| compound | space group | theory | remark | result | experimental value |
|---|---|---|---|---|---|
| aluminum-doped 4H-SiC with a doping concentration of 10^20.15 cm⁻³, annealed at 1200 °C after growth at 2200 °C, an anion share of 1 and a hydrogen pressure of 10^−1 bar | - | HSE06 defect energies in mass action | hydrogen from H2 or its compound with the anion, whichever gives it the lower chemical potential | log10 of the free hole concentration p in cm⁻³ 19.14; log₁₀ of the concentration of compensating charges in cm⁻³ 17.12; dopant supersaturation -0.142 eV | - |
| Ba2Ir(111) | Fm-3m | PBE | - | surface energy 0.34 J/m2 | - |
| LaMgGa(11-21) | P-62m | PET-MAD, on structures that it relaxed and DFT didn't | on the LaGa side of (11−21), nearest to Ga and Mg | N2 dissociation final-state energy EFS (adjacent fragments, ML potential energies and geometries) -3.09 eV | - |
| Si, doped with 10^19.1 cm⁻³ Ga, grown at 950 °C | - | VASP (PBEsol with hybrid band edges) | - | log10 of the free hole concentration p in cm⁻³ 19.10; log₁₀ of the concentration of compensating charges in cm⁻³ 13.25 | - |
| Tl3TaTe4 | I-43m | r²SCAN+rVV10 | - | formation energy -0.35 eV per atom | - |
| CaUSi(001) | P4/nmm | r2SCAN | - | workfunction 2.33 eV | - |
| Pt2HfAl | P63/mmc | r2SCAN | - | crystallographic density Dx 14.61 g/cm^3; ΔE vs. competing phases -67 meV/atom; atomization energy per atom 6.56 eV per atom; electronic density of states at the Fermi level N(EF) 0.42 per eV per atom | - |
| LuTaO4 | I41/a | r2SCAN | - | atomic volume 11.8 A^3/atom | LuTaO4 (P2/c): volume = 11.92 Å³/atom (diffraction) |